DFT results

crystal & symmetry & theory & remark & ΔH$_{f}$ [eV atom⁻¹] & experiment \\
\hline
HfRuGe & P$\bar{6}$m2 & MS-B86bl & - & -0.62 & - \\
IrGe & P6$_{3}$mc & vdW-DF-cx & doubtful: it includes the strain energy of another functional's geometry & 0.48 & IrGe (Pnma): formation enthalpy = -66.21 kJ/mol (direct synthesis calorimetry) \\
Sr2LaRuO6 & P-1 & SevenNet-0 (machine-learned potential) & doubtful & -2.40 & - \\
HfSb & R3m & BEEF-vdW & doubtful: it includes the strain energy of another functional's geometry & -0.31 & - \\
ordered Cd$_{0.25}$Zn$_{0.75}$Se & P$\bar{4}$m2 & BLYP & - & -0.77 & - \\
ordered Au$_{3}$In$_{0.5}$Al$_{0.5}$ & P4/mmm & HSE06 hybrid DFT & - & -0.16 & - \\
Mn2Al3Ga3 & C222 & r2SCAN meta-GGA & doubtful: it includes the strain energy of another functional's geometry & -0.12 & - \\
Pb2HfNbSe6 & P4/mmm & revTPSS & - & -0.55 & - \\
NdCN$_{2}$F & Cmcm & MS1 & doubtful: it includes the strain energy of another functional's geometry & -1.70 & - \\
ordered K$_{0.25}$Li$_{0.75}$HSe & P2 & PET-OMAD-S (machine-learned potential) & - & -0.61 & - \\
Zn$_{4}$Mg$_{3}$Se$_{3}$Te$_{4}$ & R3m & PET-MAD-S 1.6 (machine-learned potential) & - & -0.87 & - \\
HfNb$_{2}$N & Cmc2$_{1}$ & r2SCAN meta-GGA & - & -0.85 & - \\